Computed values

HfSn4S4Se6 (P3m1), +2% biaxial strain in the (0001) plane
functional: DD-RSH-CAM
calculated direct band gap: 1.813 eV
optical transition energy (median): 5.431 eV

SrHfTeO6 (P312)
functional: GW (G0W0@LDA)
calculated direct band gap: 5.298 eV

trigonal Ge2K2O7PbSr (P3)
functional: HSE06 hybrid DFT
calculated direct band gap: 4.812 eV
optical transition energy (median): 10.12 eV

cubic ordered Cd0.75Zn0.25Te (P-43m)
functional: SCAN
calculated direct band gap: 1.118 eV

rhombohedral Cd4Hg3S6Se (R3m)
functional: r2SCAN meta-GGA
calculated direct band gap: 0.366 eV

C5H5BrClN (Pca21), at 0.5 GPa
functional: HISS
calculated direct band gap: 4.581 eV

orthorhombic ordered Mg0.5Cd0.5Te (Amm2), uniaxial [010] strain of +2%
functional: GGA-PBEsol
calculated direct band gap: 1.360 eV

SrLa2Te2F4 (I4/mmm), -1% uniaxial strain along [001]
functional: PBEsol+D3
calculated direct band gap: 0.817 eV

monoclinic Be2F3I (Cm), uniaxial strain ∥ [010]: +1.5%, transverse dimensions constant
functional: DD-RSH-CAM
calculated direct band gap: 8.488 eV

SnCl3Br (Pmn21)
functional: r²SCANh
calculated direct band gap: 4.236 eV

tetragonal calcium thioaluminate (I422)
functional: evGW0@r²SCAN
calculated direct band gap: 5.927 eV
observed: CaAl2S4 (Fddd): band gap = 4.63 eV (single crystal, 300 K, optical energy gap)

tetragonal AuLa2LiO2Te2 (P-4m2)
functional: HSE06 hybrid DFT
calculated direct band gap: 2.204 eV
m_h* (harmonic average over directions): 0.416 m0

orthorhombic BrISn (Pnma), fixed SnClI cell
functional: DD-RSH-CAM
calculated direct band gap: 3.067 eV

orthorhombic ordered Ga0.25Al0.75P (Amm2)
functional: HSE06 hybrid DFT
calculated direct band gap: 2.306 eV
m_h* (harmonic average over directions): 0.310 m0

triclinic In4O11Ta2 (P-1), fixed Bi4Ta2O11 cell
functional: GGA-PBEsol
calculated direct band gap: 1.419 eV

orthorhombic CuIrSe4Sn (Imma)
functional: TASK
calculated direct band gap: 0.746 eV

monoclinic oxygen (C2/m), P = 1.5 GPa
functional: HSE06+D3(BJ)
calculated direct band gap: 1.991 eV

monoclinic Al3In2P2Sb3 (Cm), fixed Al3In2As2Sb3 cell
functional: r2SCAN meta-GGA
calculated direct band gap: 0.957 eV

CdAt2 (R-3m)
functional: TASK
calculated direct band gap: 2.820 eV

monoclinic ordered Sn0.45Ge0.15Si0.4 (C2), uniaxial [001] strain of +2%
functional: HSE06 hybrid DFT
calculated direct band gap: 0.369 eV

cubic GeMg4O8Si (F-43m), +1.5% equibiaxial strain in (001)
functional: TPSS
calculated direct band gap: 4.035 eV

orthorhombic AlAs4In5Sb2 (Pmm2), +1.8% shear, axes [010] and [100]
functional: M11
calculated direct band gap: 4.346 eV

hexagonal AsGaHNa (P63mc)
functional: HSE06 hybrid DFT
calculated direct band gap: 2.238 eV
optical transition energy (median): 5.019 eV

ilmenite-type zinc metatitanate, uniaxial [0001] strain of +0.5%
functional: HSE06 hybrid DFT
calculated direct band gap: 4.860 eV
m_h* (harmonic average over directions): 1.346 m0
strain energy per atom: 0.102 meV atom⁻¹
σ_uniaxial (tensile > 0): 1.110 GPa
observed: unstrained ZnTiO3 (R-3): band gap = 3.1 eV